Computed values

When C₁₂H₁₆Cl₂AgN₄O₂ [No. 2] is calculated with HSE06+D3(BJ) (remark: doubtful: a missing or small moment may come from starting with too little spin, or none), the calculated bandgap is 0.0 eV.
When LiMgCoPb [No. 216] is calculated with LDA+SOC (remark: doubtful), the max. atomic spin moment m_s is 0.006 Bohr magnetons.
When RuIrCo [No. 156] is calculated with GGA-PBEsol, the electronic density of states near the Fermi level (within about 0.2 eV) is 1.057 states/eV per atom, the DOS spin polarization near E_F is -0.15 %, the max. atomic spin moment m_s is 1.534 Bohr magnetons, the magnetocrystalline anisotropy per atom (positive favours an easy axis over an easy plane) is 0.248 meV atom⁻¹, the magnetocrystalline anisotropy energy density (positive for an easy axis) is 3.113 MJ/m³ and the orbital magnetic moment of the most magnetic element is 0.087 Bohr magnetons.
We ran r2SCAN+rVV10 on MgSnSSe [No. 186] and found that its ρ is 3.983 g/cm³, its average distance from each atom to its closest neighbor is 2.555 Å, its unit-cell edge length a is 4.058 Å, its lattice parameter c is 14.85 Å and its mean Mg-site bond distance (CN = 3) is 2.517 Å.
We ran PBEsol+DMFT on Nb₂SnVS₈ [No. 25] and found that its calculated bandgap is 0.0 eV.
When Co₅Ni₄ [No. 139] is calculated with GGA-PBEsol, the unit-cell edge length a is 7.333 Å, the lattice parameter c is 3.465 Å, the ρ is 9.436 g/cm³, the average distance from each atom to its closest neighbor is 2.433 Å, the shortest Ni nearest-neighbour distance is 2.432 Å and the distance from Ni to its farthest first-shell neighbor is 2.469 Å.
When germanium diselenide [No. 122] ((001) in-plane biaxial strain of +0.8%) is calculated with HSE, the average electron effective mass is 0.68 m₀.
We ran SevenNet-l3i5 (machine-learned potential) on ordered Cd₀.₈Hg₀.₂Te₀.₄Se₀.₆ [No. 8] (remark: without LO-TO splitting) and found that its highest optical phonon frequency at Γ is 177 1/cm.
We ran GGA-PBEsol on Ag₂HgSnSTe₃ [No. 8] ((010) in-plane biaxial strain of -0.8%) and found that its atomic volume is 30 A^3/atom.
When MgGa2SiO6 [R3] is calculated with HSE06+BSE, the reflectance R at λ = 589 nm is 10.12 % and the index of refraction n for 589 nm light is 1.933.
When SrGe₂Te₃ [No. 164] is calculated with rVV10+SOC, the atomic volume is 32 A^3/atom.
When ordered CeCoSi₀.₅Ge₀.₅H [No. 99] is calculated with r²SCAN, the electronic density of states near the Fermi level (within about 0.2 eV) is 0.889 states/eV per atom.
When YCu₂Ga₂ [No. 129] is calculated with SevenNet-0 (machine-learned potential), the Hill shear modulus is 19.34 GPa, the VRH-averaged elastic modulus E is 54.32 GPa, the elastic stiffness coefficient c11 is 113.4 GPa, the elastic stiffness coefficient c12 is 84.56 GPa, the elastic stiffness coefficient c13 is 85.08 GPa and the elastic stiffness coefficient c33 is 114.7 GPa.
When C14 Laves phase URe₂ (+3% uniaxial strain parallel to [0001]) is calculated with MACE-MPA-0 (machine-learned potential), the atomic volume is 18 A^3/atom. Experimentally, unstrained URe2 (P63/mmc) has a volume of 18.24 Å³/atom (diffraction).
We ran r²SCAN on ordered Sn₀.₆Si₀.₄ [No. 160] (+0.8% uniaxial strain parallel to [11-20]) and found that its atomic volume is 29 A^3/atom.
We ran GGA-PBEsol on ordered In₀.₅Al₁.₅AsBi [No. 156] (in the InAl₃As₂Sb₂ lattice) and found that its electronic density of states near the Fermi level (within about 0.2 eV) is 0.153 states/eV per atom.